Simulation summary

Q: What does DFT (r2SCAN) give for Sc3Zr3MnAs2 [P-62m]?
A: The Drude plasma energy ħΩ_p is 1.62 eV, the Fermi-surface rms average of v<sub>F</sub> is 1.60 ×10⁵ m/s, the bulk resistivity × electron mean free path is 32.8 ×10⁻¹⁶ Ω m², the smallest principal plasma frequency is 1.30 eV, the largest principal plasma frequency is 2.12 eV and the best-axis ρλ is 20.8 ×10⁻¹⁶ Ω m².

Task: estimate the DFT (r2SCAN) result for Sc3TaPt12 [P4/mmm].
Answer: ΔE<sub>f</sub> -1.0 eV per atom

Task: estimate the DFT (r2SCAN) result for NaH<sub>2</sub>PO<sub>4</sub>·2H<sub>2</sub>O [P2<sub>1</sub>2<sub>1</sub>2<sub>1</sub>].
Answer: cell volume per atom 9 Å³ per atom
In the lab, it shows a volume of 9.77 Å³/atom (diffraction).

Q: What does DFT (r2SCAN) give for LaAg2GaAl [P4/nmm]?
A: The mean net atomic charge of La from Bader analysis is 1.55 e, the mean net atomic charge of Ag from Bader analysis is -1.22 e, the mean net atomic charge of Ga from Bader analysis is -0.08 e and the mean net atomic charge of Al from Bader analysis is 0.97 e.

Q: What does hybrid DFT (HSE06) give for Ac<sub>2</sub>AuP<sub>2</sub>O [C2/m]?
A: The theoretical electronic band gap is 0.4 eV.

Q: What does r2SCAN+rVV10 give for Sn<sub>3</sub>S<sub>4</sub> [R-3m]?
A: The cell volume per atom is 23 Å³ per atom.

Q: What does DFT (r2SCAN) give for MoRu<sub>5</sub> [Cm]?
A: The real part of the dielectric constant at a wavelength of 633 nm is 3.2 and the Im(ε) at 633 nm is 49.

Q: What does DFT (r2SCAN) give for V<sub>6</sub>MnIn [Pm-3]?
A: The spectral reflectance R(λ) at 450 nm is 56 %, the spectral reflectance R(λ) at 550 nm is 60 %, the spectral reflectance R(λ) at 633 nm is 65 % and the spectral reflectance R(λ) at 650 nm is 66 %.

Task: estimate the DFT (r2SCAN) result for ordered Ba<sub>0.5</sub>Sr<sub>0.5</sub>Ag<sub>2</sub> [Immm].
Answer: Sr NQCC (absolute value) 2.99 MHz, highest nuclear quadrupole resonance frequency of strontium 0.476 MHz, principal component of the electric field gradient at the silver site 8.79 ×10²¹ V/m² and electric field gradient asymmetry η at the silver nucleus 0.05

Task: estimate the DFT (r2SCAN) result for CaPtAgGa<sub>2</sub> [P4/nmm].
Answer: mean Bader atomic volume of calcium 14.2 Å³, mean Bader atomic volume of platinum 27.7 Å³, mean Bader atomic volume of silver 22.6 Å³ and mean Bader atomic volume of gallium 16.8 Å³

Task: estimate the DFT (r2SCAN) result for Zr<sub>5</sub>AlPb<sub>3</sub> [P6<sub>3</sub>/mcm].
Answer: number of 6p electrons per lead atom in filled states 2.9 and Pb 6p-band center vs. E<sub>F</sub> (occupied states) -2.57 eV

Q: What does DFT (r2SCAN) give for Sr<sub>2</sub>AgAu<sub>3</sub>In<sub>4</sub> [P-4m2]?
A: The resistivity × MFP, worst axis is 33.4 ×10⁻¹⁶ Ω m².